DFT results

Within DFT (r2SCAN), AlYTeO$_6$ in P$\bar{3}$1c, #163 is found to have a density of 5.28 g/cm³, an energy above competing phases of -11 meV/atom and a cohesive energy of 5.60 eV/atom. Al$_4$Pu in Imma, #74 was studied in DFT (r2SCAN), where its volume equals 18.8 Å³/atom. The (114) face of GaPd$_4$Ge in Pnma, #62 was studied in DFT (r2SCAN), where its work function equals 4.77 eV. Ir$_3$NiLa$_4$ in Pmm2, #25 was studied in DFT (r2SCAN), where its formation energy equals -0.66 eV/atom. MgB7 in Imma was studied in DFT (r2SCAN), where its volume equals 7.9 Å³/atom. In the lab, MgB7 (Imma) shows a volume of 7.95 Å³/atom (293 K, diffraction). The (010) face of GaAuSr in Imm2, #44 was studied in r2SCAN+rVV10, where its surface energy equals 1.08 J/m2. Within DFT (r2SCAN), ordered Ga$_{0.2}$Al$_{0.8}$Sb in Imm2, #44 is found to have a magnetic moment of 0.00 μB/atom. Al$_2$Pd$_3$Hf$_3$ in P6$_3$/mcm, #193 was studied in DFT (r2SCAN), where its bulk modulus equals 152 GPa.